Calculated properties

| formula | symmetry | system | theory | remark | result | measured |
|---|---|---|---|---|---|---|
| tetragonal Cu<sub>2</sub>ZnSnS<sub>4</sub> | P-42m | biaxially strained by -3.6% in the (001) plane | PET-OMAD-S (machine-learned potential) | - | volume 18.9 Å³ per atom | unstrained Cu2ZnSnS4 (I-4): volume = 20.02 Å³/atom (293 K, diffraction) |
| trigonal PdCuSb<sub>2</sub> | P-3m1 | - | WC | - | volume 20.0 Å³ per atom | - |
| Y2Pt3RhAl2 | P3m1 | - | r2SCAN meta-GGA | - | resistivity from phonons at 300 K (in the basal plane) 19.05 μΩ cm; resistivity from phonons at 300 K (along c) 26.81 μΩ cm; electron-phonon coupling constant λ 0.348; electrons' mean free path at 300 K 7.547 nm | - |
| RbAgNa2SeS | Imm2 | on the lattice of RbKNa2SeS | HSE06 hybrid DFT | - | calculated smallest direct gap 1.463 eV | - |
| cubic Hf<sub>3</sub>MnO | Pm-3m | - | r2SCAN meta-GGA | doubtful | volume 16.8 Å³ per atom | - |
| Sc2Au3Zn | P-3m1 | - | PET-OMat-S (machine-learned potential) | without LO-TO splitting | top optical phonon 222 cm⁻¹ | - |
| Heusler MnFe<sub>2</sub>Si | - | - | optB86b-vdW | - | density of states within about 0.2 eV of the Fermi level 1.020 states/eV per atom; mean Fermi velocity 1.303 10⁵ m/s; spin polarisation near the Fermi level 98.45 %; largest spin moment on one atom 2.441 μB | - |
| tetragonal HfZrGe<sub>2</sub>O<sub>8</sub> | I-4 | - | PET-OMAD-S (machine-learned potential) | - | shear modulus (Hill average) 91.98 GPa; Young's modulus (Hill average) 242.6 GPa; highest zone-centre vibration of the computed cell 763.2 cm⁻¹; energy of mixing from ZrGeO4 and HfGeO4 in the I41/a structure 0.145 meV/atom; Poisson's ratio (Hill average) 0.319; longitudinal speed of sound in a polycrystal 6.884 km/s | - |
| monoclinic HgIn<sub>2</sub>PbCl<sub>4</sub> | C2/m | - | DFT (PBEsol) | without LO-TO splitting | top optical phonon 198 cm⁻¹ | - |
| MnPd5 | Cmmm | - | DFT (PBEsol) | - | longitudinal speed of sound in a polycrystal 4.946 km/s; transverse speed of sound in a polycrystal 2.428 km/s; elastic Debye temperature 333.8 K | - |
| monoclinic InSbSeTe<sub>2</sub> | C2/m | ε = +3% along [010], all other strain components zero | r2SCAN+D3(BJ) | - | lowest optical phonon at the zone centre (negative if imaginary) 36.73 cm⁻¹ | - |
| monoclinic V<sub>4</sub>S<sub>3</sub>O<sub>3</sub> | C2 | - | r2SCAN meta-GGA | - | volume 14.4 Å³ per atom | - |
| Cu3Au-type VIr<sub>3</sub> | - | - | r2SCAN meta-GGA | - | density of states within about 0.2 eV of the Fermi level 0.469 states/eV per atom; mean Fermi velocity 5.293 10⁵ m/s | - |
| trigonal InMnVH<sub>6</sub> | P312 | - | r2SCAN meta-GGA | doubtful: the cell isn't fully relaxed | energy of formation 0.16 eV per atom | - |
| tetragonal Sr<sub>2</sub>CaAg<sub>3</sub> | P4/mmm | - | HSE12 | - | calculated band gap 0.00 eV | - |
| monoclinic TiSi<sub>3</sub>O<sub>8</sub> | P2/m | - | PET-OMat-S (machine-learned potential) | - | mean lattice thermal conductivity at 300 K 22.30 W/(m K); mean lattice thermal conductivity at 300 K with a single isotope of each element 22.50 W/(m K) | - |
| full-Heusler FeCo<sub>2</sub>Ga | - | under biaxial strain of +2.4% in the (001) plane, other dimensions fixed | HSE06 hybrid DFT | - | density of states within about 0.2 eV of the Fermi level 0.563 states/eV per atom; spin polarisation near the Fermi level -58.27 %; largest spin moment on one atom 3.303 μB; energy relative to the unstrained cell 11.40 meV/atom; mean in-plane stress, positive in tension 5.914 GPa | - |
| rhombohedral CaMgS<sub>2</sub> | R-3m | - | DSH | - | calculated smallest direct gap 5.164 eV | - |
| tetragonal BaScAl | P4/nmm | - | SevenNet-l3i5 (machine-learned potential) | doubtful: it relaxed to a cell whose proportions differ from the given one's by over 8%; without LO-TO splitting | top optical phonon 217 cm⁻¹ | - |
| MgCd2AsClI2 | Pm | - | PET-MAD-S 1.6 (machine-learned potential) | - | shear modulus (Hill average) 7.44 GPa; Young's modulus (Hill average) 19.96 GPa; Poisson's ratio (Hill average) 0.341; longitudinal speed of sound in a polycrystal 2.708 km/s; transverse speed of sound in a polycrystal 1.330 km/s; elastic Debye temperature 136.5 K | - |
| trigonal RbInSbH | P3m1 | using the RbGaSbH cell parameters | r2SCAN meta-GGA | - | calculated smallest direct gap 1.621 eV | - |
| rhombohedral Na<sub>2</sub>ScInBr<sub>6</sub> | R3 | - | r2SCAN meta-GGA | - | lattice constant a 7.360 Å; lattice constant c 20.28 Å; density 3.588 g/cm³; mean distance to the nearest neighbour 2.768 Å | - |
| Al1 K1 S4 Zn2 | I-42m, #121 | - | PET-MAD-S 1.6 (machine-learned potential) | - | volume 22.2 Å³ per atom | - |
| HfPSe | Immm | - | optB88-vdW | - | calculated band gap 0.00 eV | - |